DFT results

With DFT-LDA, we obtain for Sn4SiC3 [P3m1] (remark: doubtful: it includes the strain energy of another functional's geometry) a formation energy per atom of 0.96 eV/atom.

Experimentally, CoAl (β, Pm-3m) at ambient pressure has a = 2.854 Å. Experimentally, CoAl (Pm-3m) at ambient pressure has a density of 6.04 g/cm³ (given as specific gravity). With r2SCAN meta-GGA, we obtain for β-cobalt monoaluminide (pressure: 5 GPa) a lattice parameter a of 2.799 Å, a calculated density of 6.507 g cm⁻³, a ⟨d$_{NN}$⟩ of 2.424 Å, a min. Al–1NN distance of 2.424 Å, a longest Al–neighbour distance in the first coordination sphere of 2.424 Å and a volumetric change of -2.356 %.

Calculations on trigonal Fe$_3$Co$_2$Ni [P$\bar{3}$m1, No. 164] with DFT (PBE) yield a formation energy per atom of -0.01 eV/atom.

When LiNbO3 (R3c) is measured, the band gap is 4.19 eV (ultraviolet reflectivity). Calculations on tetragonal LN [P4mm, No. 99] with DFT (PBE) yield a theoretical E$_{gap}$ of 2.09 eV.

Calculations on NbW6 [Fmmm] (-2% uniaxial strain along [100]) with DFT (PBEsol) yield a lattice parameter a of 3.102 Å, a unit-cell edge length b of 4.502 Å, a lattice parameter c of 31.63 Å, a calculated density of 17.99 g cm⁻³, a ⟨d$_{NN}$⟩ of 2.719 Å and a min. W–1NN distance of 2.713 Å.

Calculations on ZrVH3 [Cmcm] with optB88-vdW (remark: doubtful: it includes the strain energy of another functional's geometry) yield a formation energy per atom of -0.27 eV/atom.

Calculations on rhombohedral TaV$_2$MoS$_6$ [R3, No. 146] with DFT (PBEsol) (remark: doubtful: it includes the strain energy of another functional's geometry) yield a formation energy per atom of -0.89 eV/atom.

Calculations on CsCdF2I [Pmmm, no. 47] (-0.5% biaxial strain in the (001) plane) with DFT (PBEsol) yield a theoretical E$_{gap}$ of 2.05 eV.

Experimentally, Y2Si2O7 (C2/m) has a volume of 12.91 Å³/atom (100 K, diffraction). Calculations on beta-YDS [C2/m, No. 12] with r2SCAN meta-GGA yield an average volume per atom of 13.0 Å3/atom.

With DFT-LDA, we obtain for Ni6GaBi [Pmm2] an average volume per atom of 11.9 Å3/atom.

With DFT (PBEsol), we obtain for trigonal Mg$_2$HgS$_3$ [P3m1, No. 156] a calculated density of 4.056 g cm⁻³, a ⟨d$_{NN}$⟩ of 2.470 Å, a lattice parameter a of 4.061 Å, a lattice parameter c of 19.80 Å and a Mg-site bond length averaged over the 4 nearest neighbours of 2.461 Å.

As measured, TaB2 (hexagonal, P6/mmm) has a formation enthalpy of -209.2 kJ/mol (298 K). With DFT (PBE), we obtain for TaB2 [P63/mmc] a formation energy per atom of -0.67 eV/atom.